When Ca2Pd2Sn intermetallic (space group Immm) is calculated with HISS, the atomic volume is 23.2 Å³/atom.

We ran r2SCAN on LaCoZnGa2 (space group I-4m2) and found that its atomic volume is 18.9 Å³/atom.

When cubic perovskite BaMoO3 (+3.6% biaxial strain parallel to (001)) is calculated with PET-MAD-S 1.6 (machine-learned potential), the atomic volume is 13.8 Å³/atom.

We ran WC on BeZnGe2As4 (space group I-4) (-0.5% uniaxial strain along [110]) and found that its atomic volume is 21.0 Å³/atom.

We ran rMS-RPBEl on RhNi3Al4 intermetallic (space group Im-3m) and found that its atomic volume is 12.4 Å³/atom.

We ran r2SCAN on Sr2LaSbO6 (space group C2/m) and found that its atomic volume is 15.2 Å³/atom.

We ran LDA on TiMoNiAl intermetallic (space group F-43m) and found that its atomic volume is 13.4 Å³/atom.

When magnesite (MgCO3) is calculated with r²SCAN+D4, the atomic volume is 9.2 Å³/atom. Experiment gives it a volume of 9.30 Å³/atom (diffraction).

When PbO2 (space group I41/amd) is calculated with LDA, the atomic volume is 15.1 Å³/atom. Measurements on PbO2 (P42/mnm) find a volume of 13.88 Å³/atom (diffraction).

We ran PBEsol on calcium bismuth fluoride (CaBiF5) (space group C2/c) and found that its atomic volume is 13.4 Å³/atom.

We ran PET-OMAD-S (machine-learned potential) on lead titanium oxide (PbTiO3) (space group R3c) and found that its atomic volume is 12.3 Å³/atom. In experiments on PbTiO3 (P4mm), the volume is 12.67 Å³/atom (158 K, diffraction).

We ran r2SCAN on Pd5AgTe (space group P4/mmm) and found that its atomic volume is 17.2 Å³/atom.

We ran PBEsol+D3(BJ) on NaKS (space group P4/nmm) and found that its atomic volume is 24.8 Å³/atom.

We ran r²SCAN+SOC on LuAl intermetallic (space group Pm-3m) (-1.6% uniaxial deformation along [001]) and found that its atomic volume is 21.1 Å³/atom.

We ran GFN1-xTB (tight binding) on ordered Ge0.6Si0.4 (space group R-3m) (+1.5% biaxial strain parallel to (0001)) and found that its atomic volume is 23.8 Å³/atom.

We ran PET-OMat-S (machine-learned potential) on Ca3YLu2Ir6 (space group Cmmm) and found that its atomic volume is 19.6 Å³/atom.

We ran MACE-MPA-0 (machine-learned potential) on InGaS2Se (space group Cm) and found that its atomic volume is 26.5 Å³/atom.

When α-CdP2 (-0.5% uniaxial deformation along [010]) is calculated with PET-OMat-S+D3(BJ) (machine-learned potential), the atomic volume is 22.9 Å³/atom. Measurements on unstrained CdP2 (Pna21) find a volume of 23.07 Å³/atom (diffraction).

When ordered In0.625Al0.375As0.5Sb0.5 (space group R3m) is calculated with r2SCAN, the atomic volume is 29.6 Å³/atom.

When ordered In0.5Al1.5NP (space group P3m1) is calculated with PET-OMat-S (machine-learned potential), the atomic volume is 16.3 Å³/atom.

When La2PtCu3 intermetallic (space group Pmm2) is calculated with BEEF-vdW, the atomic volume is 21.9 Å³/atom.

When RhCdIn (space group Imma) is calculated with MACE-MPA-0 (machine-learned potential), the atomic volume is 21.7 Å³/atom.

When Al2CS (space group P-4m2) (at 3 GPa) is calculated with LDA, the atomic volume is 14.4 Å³/atom.

We ran PBEsol on gallium aluminum phosphide (GaAl2P3) (space group I-4m2) (at a pressure of 0.5 GPa) and found that its atomic volume is 20.2 Å³/atom.

We ran PBEsol on Nb8AgPd3 intermetallic (space group C2/m) and found that its atomic volume is 16.5 Å³/atom.

We ran HSE12s on V2Ag intermetallic (space group Fmmm) and found that its atomic volume is 14.5 Å³/atom.

We ran r²SCAN+D3(BJ) on strontium zirconium palladium oxide (Sr2ZrPdO6) (space group Fm-3m) and found that its atomic volume is 12.9 Å³/atom.

We ran PBEsol on LaPt2Au (space group P4/mmm) and found that its atomic volume is 18.9 Å³/atom.

We ran TM on A15 Ta3Au (-0.5% biaxial strain parallel to (001)) and found that its atomic volume is 17.4 Å³/atom. In experiments on unstrained Ta3Au (Pm-3n), the volume is 17.78 Å³/atom (diffraction).

When KBrF2 (space group C2/m) is calculated with HSE06, the atomic volume is 24.5 Å³/atom.

We ran r²SCAN+rVV10 on Cu2CdTiS2Te2 (space group Fmm2) (at a pressure of 2 GPa) and found that its atomic volume is 23.1 Å³/atom.

When ordered Ba0.5Ca0.5RhGe (space group P4mm) is calculated with PET-OMat-S (machine-learned potential), the atomic volume is 24.6 Å³/atom.